First-principles data

Sc4TeSe5 [C2]
functional: HSE06 hybrid DFT
computed bandgap energy: 1.73 eV

SrCdO2 [#152], on the lattice of SrZnO2
functional: HSE06 hybrid DFT
computed smallest direct gap: 3.215 eV

B20 NiSi [P213], +2.4% uniaxial strain along [001]
functional: HSE06 hybrid DFT
computed bandgap energy: 0.00 eV
expt.: unstrained NiSi (Pnma): band gap = 0 eV (a metal, no gap)

Pd3Zn [#221], +1.5% biaxial strain in the (001) plane, other dimensions held
functional: DFT-LDA
DOS within ~0.2 eV of E_F: 1.025 states/eV per atom
mean Fermi velocity ⟨v_F⟩: 3.605 10⁵ m/s
E_strained − E_unstrained: 7.794 meV atom⁻¹
half-trace of the in-plane stress tensor (compression negative): 5.756 GPa

CaSn3O4 [#190]
functional: r2SCAN meta-GGA
computed smallest direct gap: 1.747 eV

CdSc3O [#221]
functional: MS1
formation energy per atom: -1.48 eV per atom

HfTeSe [#12], at 6 GPa
functional: HSE06+D3(BJ)
DOS within ~0.2 eV of E_F: 0.119 states/eV per atom

BaCu2Al [#166], +2.25% uniaxial strain along [0001]
functional: optB86b-vdW
DOS within ~0.2 eV of E_F: 0.516 states/eV per atom
mean Fermi velocity ⟨v_F⟩: 5.757 10⁵ m/s

TaWSi2As2 [#99]
functional: r2SCAN+SOC
DOS within ~0.2 eV of E_F: 0.263 states/eV per atom

Zn6S2Te3Se [#8]
functional: PET-MAD-S 1.6 (machine-learned potential)
min. optical phonon freq. at Γ (imag. as negative): 44.95 cm^-1

CsNdS2 [#194], at 2 GPa
functional: LDA+U
magnetic moment per atom: 0.75 μ_B/atom

Hf2ZrIr6Pt3 [#12], -0.75% biaxial strain in the (001) plane
functional: DFT (PBEsol)
average volume per atom: 15.1 A^3/atom